| formula | space group | theory | least direct gap by evGW0 [eV] | expt. |
|---|---|---|---|---|
| Mg2Al2Se3S2 | P-3m1 | evGW0 from r²SCAN | 3.33 | - |
| Ag2CdSiS4 | Pmn2_1 | evGW0 from r²SCAN | 2.56 | band gap = 2.56 eV (powder, diffuse reflectance) |
| In2GeSe | I-42d | evGW0 from r²SCAN | 0.44 | - |
| Zn3BeTe4 | P-43m | evGW0 from r²SCAN | 3.16 | - |